DFT results

formula & symmetry & system & experimental value & functional & result \\
\hline
TiSi2TaC4 & P3m1 & - & - & GGA-PBE & lattice constant a 3.206 Å; lattice constant c 10.91 Å \\
VMoW$_{2}$S$_{8}$ & No. 25 & substitutional aluminum impurity at the tungsten site (site 2 of 2), 1 of 4 replaced & - & PBE+D3(BJ) & lattice constant a 3.173 Å; lattice constant b 11.90 Å; lattice constant c 5.486 Å; mean distance from the doped site to its 6 nearest neighbours 2.402 Å; change in volume per atom 1.129 % \\
WGe2 & I4/mmm & - & a = 3.32, c = 8.192 Å (β, MoSi2 type, synthesised at high pressure) & r2SCAN meta-GGA & lattice constant a 3.323 Å; lattice constant c 8.186 Å \\
FeMnCl$_{4}$ & No. 12 & - & - & rev-vdW-DF2 & lattice constant a 11.80 Å; lattice constant b 3.568 Å; lattice constant c 6.239 Å; density 3.244 g/cm³; mean distance to the nearest neighbour 2.479 Å; β of the conventional cell 100.1 ° \\
TaHfSrBaO$_{6}$ & No. 216 & substitutional tin impurity at the tantalum site, 1 of 4 replaced & - & GGA-PBE & lattice constant a 8.272 Å; mean distance from the doped site to its 6 nearest neighbours 2.078 Å; change in volume per atom 0.507 % \\
ordered InP$_{0.75}$As$_{0.25}$ & No. 38 & - & - & GGA-PBE & lattice constant a 4.255 Å; lattice constant b 8.508 Å; lattice constant c 12.02 Å; density 4.785 g/cm³; mean distance to the nearest neighbour 2.592 Å; mean distance from In to its 4 nearest neighbours 2.605 Å \\
FeB-type NiY & - & - & a = 7.156, b = 4.124, c = 5.515 Å (diffraction, on the paper's own axes) & GGA-PBEsol & lattice constant a 7.039 Å; lattice constant b 4.068 Å; lattice constant c 5.397 Å; density 6.344 g/cm³; mean distance to the nearest neighbour 2.658 Å; shortest distance between two atoms 2.480 Å \\
ordered Al$_{0.5}$Ga$_{0.5}$P & No. 156 & - & - & GGA-PBE & lattice constant a 3.884 Å; lattice constant c 6.389 Å; density 3.157 g/cm³; mean distance to the nearest neighbour 2.381 Å; shortest distance between two atoms 2.378 Å \\
CuAgMg$_{2}$As$_{2}$ & No. 115 & - & - & GGA-PBE & lattice constant a 4.061 Å; lattice constant c 6.629 Å; density 5.618 g/cm³; mean distance to the nearest neighbour 2.694 Å; shortest distance between two atoms 2.689 Å \\
monoclinic Y$_{2}$O$_{3}$ & No. 12 & substitutional nitrogen impurity at the oxygen site (site 5 of 5), 1 of 18 replaced & - & GGA-PBE & lattice constant a 13.99 Å; lattice constant b 3.518 Å; lattice constant c 8.686 Å; mean distance from the doped site to its 6 nearest neighbours 2.580 Å; change in volume per atom 0.379 % \\
Sn5SiGe6 & P31m & - & - & r2SCAN meta-GGA & lattice constant a 7.352 Å; lattice constant c 7.005 Å \\
PdPtFe$_{6}$ & No. 123 & - & - & GGA-PBEsol & lattice constant a 5.192 Å; lattice constant c 3.674 Å \\